First-principles data

Formula; Space group; System; Functional; Remark; Result; experimental value
ordered Zr0.5Ti0.5O2; Pnc2; neutral Ti-on-Zr antisite (Ti_Zr), 24-atom cell, from the pure elements; optB88-vdW; doubtful: it includes the strain energy of another functional's geometry; energy of formation 1.24 eV; -
MgZn2O3; Imm2; (010) surface, 19.4 Å film; DFT (PBEsol); -; ionization potential (IP) 6.20 eV; -
SnSb2Se2Te2; R3m; -; r2SCAN+rVV10; doubtful: it includes the strain energy of another functional's geometry; ΔH_f -0.23 eV per atom; -
GaAs (gallium arsenide); P3m1; -; DFT-LDA; -; computed occupied-unoccupied gap 0.000 eV; -
Ga4AlAsPSb3; P1; -; r2SCAN meta-GGA; -; electron band mass 0.19 m_e; -
Sn2Pt2Se3S5; -; two-dimensional structure; r2SCAN meta-GGA; doubtful: it includes the strain energy of another functional's geometry; mixing enthalpy ΔH_mix with respect to SnPtS4 and SnPtSe4 in the same 2D structure 17.61 meV atom⁻¹; -
ZnO (zinc oxide); -; (10-10) slab, 5.7 Å film; DFT (PBE); -; ionization potential (IP) 5.85 eV; ionisation energy 7.82 eV ((10-10) face)
SnPb3Te4; Pm-3m; -; DFT (PBE); -; computed E_g 0.20 eV; -
ordered BeSe0.75S0.25; P-43m; neutral O interstitial defect (O_i), 64-atom cell, from the pure elements; DFT-LDA; doubtful: it includes the strain energy of another functional's geometry; energy of formation -1.14 eV; -
RbAg4In6; P-6m2; Hg incorporated on the Ag sublattice (Hg_Ag) (9-fold site), 8.33% Hg; r2SCAN meta-GGA; -; electronic DOS in a window of about ±0.4 eV centered on the Fermi energy 0.328 states/eV per atom; -
ordered W0.5Mo0.5Si2; Cmme; -; PET-OMAD-S (machine-learned potential); -; "Hill shear modulus 163.4 GPa; VRH-averaged elastic modulus E 388.7 GPa; isotropic Poisson ratio (VRH) 0.189; v_L (polycrystal) 7.236 km s⁻¹; v_t (polycrystal) 4.480 km s⁻¹; elastic Debye temperature θ_D 620.3 K"; -
BaCuTeF; P4/nmm; -; DFT-LDA; -; ΔH_f -2.02 eV per atom; -